Computed values

1. Ho₃HfN₄ [Pm3̄m]: DFT-r2SCAN theoretical density 11.26 g cm⁻³, density of states at the Fermi level 0.13 per eV per atom
2. TiV2Ni4Pt3 [Cm]: DFT-r2SCAN theoretical density 12.53 g cm⁻³, cohesion energy 5.48 eV/atom, density of states at the Fermi level 0.553 per eV per atom
3. Ag₃CoCl₈ [R3̄]: r2SCAN+U ΔHf -0.6 eV/atom
4. LiMnGeF₇ [P3]: r2SCAN+rVV10 (remark: the magnetic order is undecided) maximum on-site magnetic moment 4.23 μ_B, magnetization 0.17 T, energy gain of the FM state over the most stable alternative spin configuration -15.5 meV per magnetic atom
5. RbMnCrTe₂ [I4̄m2]: DFT-r2SCAN maximum on-site magnetic moment 4.17 μ_B, magnetization 0.00 T, energy gain of the FM state over the most stable alternative spin configuration -425 meV per magnetic atom
6. Ti₅InC₄ [R3m]: DFT-r2SCAN mean atomic volume 12 A^3/atom
7. PuPtZn [Imma]: DFT-PBE calculated bandgap 0.0 eV
8. BaIn₂ [P6/mmm]: DFT-r2SCAN magnetic moment 0.0 μ_B/atom
9. MoCoP [P6̄2m]: DFT-r2SCAN mean atomic volume 12 A^3/atom
10. NaCoN [Cmcm]: DFT-r2SCAN mean atomic volume 13 A^3/atom
11. KAgPdF₄ [Pmmm], no spin: DFT-r2SCAN mean atomic volume 17 A^3/atom
12. ScTiFe3Al [P63mc]: DFT-r2SCAN mean atomic volume 14 A^3/atom
13. RbMoO(PO₄)Cl [P4/nmm]: DFT-r2SCAN maximum on-site magnetic moment 0.40 μ_B, magnetization 0.07 T, energy gain of the FM state over the most stable alternative spin configuration 0.0 meV per magnetic atom [lab value: ordered moment = 0.53 μB (for Mo, at 1.5 K, by neutron diffraction, on a powder)]
14. ReAlGe [I4mm]: DFT-r2SCAN shear modulus μ 164.5 GPa, modulus of elasticity 390 GPa
15. AgCrF₄ [P2₁/c]: r2SCAN+U calculated bandgap 2.4 eV
16. GdYb₄O₄ [I4/m]: DFT-r2SCAN mean atomic volume 16 A^3/atom
17. LiAuSe [Cmme]: HSE06 with spin-orbit coupling calculated bandgap 2.3 eV
18. CsOH·2H₂O [P4mm]: DFT-r2SCAN ΔHf -1.2 eV/atom
19. Pt5Bi4Te2 [P-3m1], pair: Bi Te: PET-MAD, in a cluster expansion on structures that the potential relaxed and DFT didn't critical temperature for disordering predicted by a machine-learned interatomic potential's cluster expansion 1071 K, antisite fraction at 1000 K from an MLIP-based cluster expansion 24.9 %, ordering energy ΔE_ord (CE trained on ML potential energies) 35 meV/atom
20. Na₂CaSe₂ [Pbcn]: DFT-r2SCAN theoretical density 2.83 g cm⁻³, cohesion energy 3.41 eV/atom
21. (H₃O)₂ThBr₆ [P321]: DFT-r2SCAN high-frequency dielectric constant ε∞ (r2SCAN) 2.95
22. Eu₂Zn₂P₃ [C2/m]: DFT-PBE maximum on-site magnetic moment 6.72 μ_B, magnetization 1.11 T, magnitude of the spin polarization at the Fermi level 61 %, energy gain of the FM state over the most stable alternative spin configuration 6 meV per magnetic atom
23. Ni₂PdBr₆ [C2/m]: r2SCAN+rVV10 calculated bandgap 1.1 eV
24. Cs₃Au(CN)₂ [P3̄m1]: DFT-HSE06 calculated min. direct gap 3.84 eV
25. Pt2IrTe4 [R-3m]: r2SCAN+rVV10 theoretical density 11.07 g cm⁻³, energy relative to competing phases 32 meV/atom, cohesion energy 4.60 eV/atom, density of states at the Fermi level 0.58 per eV per atom
26. GdMg₆Pt₃ [P6₃/m]: DFT-r2SCAN mean atomic volume 20 A^3/atom
27. NaV₂F₆ [P3̄1m]: r2SCAN+rVV10 ΔHf -3.2 eV/atom
28. VReBr₆ [P31m]: r2SCAN+U ΔHf -0.8 eV/atom
29. GdTi₂B₆ [P6/mmm]: DFT-r2SCAN ΔHf -0.9 eV/atom
30. Sr₃Cu₂Sc₂O₅S₂ [I4/mmm]: r2SCAN+rVV10 shear modulus μ 52 GPa, modulus of elasticity 133 GPa
31. CdNi3Mn6F20 [P2]: r2SCAN+U ΔHf -2.7 eV/atom
32. PbHfF₆ [Cmme]: DFT-HSE06 calculated min. direct gap 6.71 eV